As₃Ge₂Li in Imm2, No. 44 / r2SCAN meta-GGA / ρ 4.534 g/cm3 / average distance from each atom to its closest neighbor 2.415 Å / cell length a 3.947 Å / unit-cell edge length b 11.99 Å / c-axis length 5.834 Å / average Li-site bond length (4 nearest neighbors) 2.492 Å
Ge₃Mo₅ in I4/mcm, No. 140, uniaxially strained by +1.5% along [001], zero transverse strain / r2SCAN meta-GGA / DOS near E_F (about ±0.4 eV) 0.658 states/eV per atom / strain energy E_s 3.797 meV per atom / uniaxial stress (+ tensile, − compressive) 5.219 GPa
Br₂I₂Se₃W₂ in P1, No. 1 / r2SCAN+rVV10 / formation energy from the elements -0.21 eV/atom
In2Rh in I4/mcm / PBEsol+DMFT / largest long-lived d-shell local moment in the paramagnetic state 0.053 μB / highest instantaneous on-site magnetic moment of the d electrons 1.144 μB / ratio of the quasiparticle effective mass to the band mass 1.057
tetragonal lead(II) oxide, uniaxially strained by +1% along [100] / MN15 / calculated energy gap 3.40 eV; vs experiment: unstrained PbO (α, P4/nmm): band gap = 1.96 eV (direct)
Cl₃CuLi₂ in I4/mmm, No. 139 / MACE-MPA-0 (machine-learned potential) / single-crystal elastic constant C44 22.28 GPa / Poisson's ratio (Voigt–Reuss–Hill average) 0.312 / longitudinal sound velocity v_l (polycrystalline) 4.490 km s⁻¹ / transverse wave speed c_T in a polycrystalline solid 2.348 km s⁻¹ / θ_D^el 303.4 K
chalcopyrite magnesium silicon arsenide in I-42d, No. 122 / GW (G0W0 from r2SCAN) / calculated energy gap 1.88 eV; vs experiment: band gap = 1.83 eV
CuPd in R-3m, No. 166 / DFT (PBEsol) / atomic volume 13.1 Å^3/atom; vs experiment: CuPd (Pm-3m): volume = 13.34 Å³/atom (diffraction)
C6H6O4 in P21, at 2 GPa / SevenNet-0+D3(BJ) (machine-learned potential) / atomic volume 8.4 Å^3/atom; vs experiment: C6H6O4 (P21) at ambient pressure: volume = 9.73 Å³/atom (173 K, diffraction)
CoIn₂NiSb₂ in R3m, No. 160 / MACE-MPA-0 (machine-learned potential) / single-crystal elastic constant C44 40.59 GPa / Poisson's ratio (Voigt–Reuss–Hill average) 0.298 / longitudinal sound velocity v_l (polycrystalline) 3.898 km s⁻¹ / transverse wave speed c_T in a polycrystalline solid 2.092 km s⁻¹ / θ_D^el 254.8 K
Bi₃Mg₂RbZn₂ in R-3m, No. 166 / PET-MAD-S 1.6 (machine-learned potential) / shear modulus (VRH average) 18.24 GPa / Young's modulus (Voigt–Reuss–Hill average) 44.96 GPa / single-crystal elastic constant C11 63.49 GPa / single-crystal elastic constant C12 17.07 GPa / single-crystal elastic constant C13 12.34 GPa / single-crystal elastic constant C33 45.56 GPa
Na2TeF6 in P-31m, P-31m order with 33% unlike pairs / DFT (PBEsol) (remark: doubtful) / hole conductivity effective mass (directional harmonic mean) 5.862 m_e
Ag₃Ba₂Ga₄Pd in P-4m2, No. 115 / WC (remark: doubtful: it includes the strain energy of another functional's geometry) / formation energy from the elements -0.40 eV/atom
calcium tungstate in I4₁/a, No. 88, sheared by +6.75% between the [110] and [001] axes / EV93 / optical absorption threshold at 10 per micron 4.660 eV / reflectivity R(λ = 589 nm) 13.40 % / refractive index n (λ = 589 nm) 2.155 / imaginary part of the refractive index at 589 nm 0.000 / refractive index n (λ = 193 nm) 1.977 / imaginary part of the refractive index at 193 nm 0.690; vs experiment: unstrained CaWO4 (scheelite, I41/a): refractive index = 1.918 (at 589 nm)
SiF4 in C2/c / HSE06+D3 (remark: doubtful: two programs disagree under rev-vdW-DF2) / atomic volume 15.1 Å^3/atom; vs experiment: SiF4 (I-43m): volume = 15.83 Å³/atom (diffraction)
GeSe2 in I-42d, +1.6% biaxial strain in the (001) plane / evGW@r2SCAN / calculated energy gap 3.42 eV; vs experiment: unstrained GeSe2 (amorphous): optical gap = 2.1 eV (298 K)
nitrosyl bromide in Pnma, No. 62 / rVV10 / calculated energy gap 1.12 eV
GaNTi₂ MAX phase, uniaxially strained by +1.5% along [0001] / HSE06 hybrid DFT / calculated energy gap 0.00 eV
MgSc3Se in Cmcm / r2SCAN meta-GGA / formation energy from the elements -0.66 eV/atom
CsSe3 in P-1 / r2SCAN meta-GGA / calculated minimum direct band gap 1.267 eV
HfInN₄Ti₂ in P2/m, No. 10 / r2SCAN meta-GGA / calculated energy gap 0.00 eV
FeNTi₂ in R-3m, No. 166 / r2SCAN meta-GGA / single-crystal elastic constant C33 289.2 GPa / single-crystal elastic constant C44 16.65 GPa / maximum local spin moment 2.311 μB
Fe₃RhTa₄ in P4/mmm, No. 123 / HSE06 hybrid DFT / magnetization M 0.61 μB/atom
RuS₃Sr in Pnma, No. 62 / DFT (PBEsol) / magnetization M 0.12 μB/atom